Comparing methods with experiment: band gap

AgHgPS4 (Pc): calculated: PBEsol 1.42 eV; TASK 2.36 eV; HSE06 2.53 eV; r2SCAN 1.85 eV; rMS-RPBEl 1.83 eV; r²SCAN+SOC 1.85 eV; PBEsol+D3(BJ) 1.45 eV; LDA 1.60 eV | lab: 2.63 eV (optical band gap)
YAuGe (P63mc): calculated: HSE06 0.00 eV; LDA (VWN) 0.00 eV; PBE 0.00 eV; r²SCAN+rVV10 0.00 eV; PBEsol 0.00 eV; LDA 0.00 eV; r2SCAN 0.00 eV; r²SCAN+D3(BJ)-ATM+SOC 0.00 eV | lab: 0 eV (a metal, no gap)
Hf5Ge3 (P63/mcm): calculated: v2-sregTM 0.00 eV; PBE 0.00 eV; PBEsol 0.00 eV; AM05 0.00 eV; MVS 0.00 eV; r²SCAN+rVV10 0.00 eV; r2SCAN 0.00 eV | lab: 0 eV (metallic, no gap)
LaIrSi3 (I4mm): calculated: PW91 0.00 eV; PBEsol 0.00 eV; LDA 0.00 eV; optB86b-vdW+U 0.00 eV; PBE 0.00 eV; PBEsol+SOC 0.00 eV; HSE06 0.00 eV; OFR2 0.00 eV | lab: 0 eV (a metal, no gap)
BiSeI (Pnma): calculated: LDA 1.36 eV; r²SCAN+D3 1.85 eV; r2SCAN 1.87 eV; GW (G0W0@PBE) 2.33 eV; PBE0, on the r²SCAN+rVV10 structure 2.78 eV; r²SCAN+D3(BJ) 1.85 eV; PBE 1.57 eV; r²SCAN+rVV10 1.81 eV | lab: 1.31 eV (single crystal, optical measurement); 1.29 eV (powder, diffuse reflectance); 1.32 eV (SbSI type)
SnSe (Pnma): calculated: PBEsol 0.00 eV; vdW-DF-cx 0.00 eV; HSE06+D3 0.75 eV; PBE 0.00 eV; HSE06 0.29 eV | lab: 0.9 eV (Pnma, indirect); 0.88 eV (polycrystal, 95% dense, UV-Vis-NIR reflectance); 0.89 eV (orthorhombic (GeS-type, Pnma), single crystal, 300 K, optical absorption)
Na2In2SiS6 (Cc): calculated: r²SCAN+rVV10 2.79 eV; LDA 2.21 eV; PBEsol 2.32 eV; MS2 2.79 eV; HSE06 3.48 eV; HISS, on the r²SCAN structure 3.99 eV; r2SCAN 2.85 eV; PBE 2.28 eV | lab: 3.27 eV (monoclinic)
ZrS2 (P-3m1): calculated: HSE06 1.42 eV; TASK 1.37 eV; vdW-DF-C09 0.55 eV; HSE06@PBE 1.59 eV; GW (G0W0@LDA) 1.52 eV; PBE+D3(BJ) 0.65 eV; LDA 0.52 eV; r2SCAN 0.96 eV | lab: 1.68 eV (C6, indirect)
CsErZnSe3 (Cmcm): calculated: r²SCAN+U, with Er³⁺ and U = 5 eV, on the r²SCAN+rVV10 structure 2.49 eV | lab: 2.56 eV (optical gap, for the face normal to the 10.9 Å axis, at an unstated temperature, by optical absorption, on a single crystal)
layered LiNiO2 (R-3m): calculated: WC 0.00 eV; PW91 0.00 eV; PBE 0.00 eV; PBEsol 0.00 eV; LDA 0.00 eV; r2SCAN 0.00 eV; HSE03 0.00 eV; SCAN 0.00 eV | lab: 0.4 eV (powder)
Zn2NCl (Pna21): calculated: PBE+D3 2.16 eV; HSE06 3.54 eV; rev-vdW-DF2 2.16 eV; PBE 2.16 eV; an optimally tuned hybrid with spin-orbit coupling 4.13 eV; TASK 3.45 eV; PBEsol 2.09 eV; r2SCAN 2.62 eV | lab: 3.21 eV
alpha-Al2O3: calculated: GW (G0W0@PBEsol) 8.84 eV; r2SCAN 7.14 eV; PBEsol 5.99 eV; GW (G0W0@r²SCAN) 9.64 eV; PBE0 8.90 eV; LDA 6.37 eV; GW (G0W0@HSE06) 10.00 eV; GW (G0W0@PBE) 8.84 eV | lab: 8.7 eV (α, single crystal); 9.0 eV (sapphire, 300 K); 8.86 eV (sapphire, perpendicular orientation); 8.8 eV
rock-salt YP (Fm-3m): calculated: AM05 0.00 eV; BLYP 0.00 eV; vdW-DF3-opt1 0.00 eV; PBE 0.00 eV; LDA 0.00 eV; PBEsol 0.00 eV; r2SCAN 0.00 eV; SCAN 0.00 eV | lab: 1.0 eV
rhombohedral ZnIn2S4 (R3m): calculated: LDA 0.33 eV; LDA+U 0.53 eV; r2SCAN 0.51 eV; optB88-vdW+U 0.32 eV; DD-RSH-CAM 1.52 eV; PBE 0.13 eV; PBE+D3(BJ) 0.30 eV; HSE06 1.10 eV | lab: 2.99 eV (optical gap, from a fit that assumes a direct allowed transition, at 91 K, by optical absorption, on a single crystal); 2.86 eV (single crystal, optical absorption at room temperature)
YPb3 (Pm-3m): calculated: PBEsol 0.00 eV; GW (G0W0@PBE) 0.00 eV; AM05 0.00 eV; PBE 0.00 eV; r2SCAN 0.00 eV; HSE06 0.00 eV; LDA 0.00 eV; RPBE 0.00 eV | lab: 0 eV (L1_2, a metal, no gap)
InF3 (R-3c): calculated: PBE0 7.08 eV; GW (G0W0@r²SCAN) 8.56 eV; r²SCAN+U+rVV10 5.12 eV; HSE06 6.45 eV; r2SCAN 5.13 eV; PBE 4.01 eV; PBEsol 4.17 eV; mBJ 7.85 eV | lab: 8.2 eV